3C-silicon carbide (F-43m) by revPBE+D3 => E_f -0.3 eV per atom; vs measured: formation enthalpy -62.7 kJ/mol (3C, 298 K)
Ga3Nd3Ge2O10S3 (P-62c) by PBEsol => E_f -2.2 eV per atom
PbVO5SeF (Pbca) by r2SCAN+rVV10 => E_f -1.9 eV per atom
C14 Cr2Ti by HSE06 => E_f 0.3 eV per atom
monoclinic boron sulfide (P2_1/c) by SCAN => E_f -0.5 eV per atom; vs measured: formation enthalpy -60.3 kcal/mol (298.15 K, crystalline)
rock-salt thulium monotelluride (Fm-3m), 4f electrons treated as valence by HSE06 => E_f -1.8 eV per atom
zinc-blende beryllium sulfide by PBE => E_f -1.1 eV per atom; vs measured: formation enthalpy -233 kJ/mol (298 K, thermochemical tables)
B2 InPd by HSEsol => E_f -0.7 eV per atom; vs measured: formation enthalpy -0.6364 eV/atom (powder, 320 K, liquid-tin solution calorimetry)
alpha-cesium chloride by r2SCAN+rVV10 => E_f -2.3 eV per atom; vs measured: formation enthalpy -2.311 eV/atom (298 K)
RhSb3 (Im-3) by revPBE+D3 => E_f -0.4 eV per atom; vs measured: formation enthalpy -135.2 kJ/mol, or -0.3503 eV/atom (powder, high-temperature direct synthesis calorimetry)
ZnGd2BaO5 (Pnma) by PBE+D3 => E_f -2.9 eV per atom
B2 AuSc by revPBE => E_f -0.8 eV per atom; vs measured: formation enthalpy -152 kJ/mol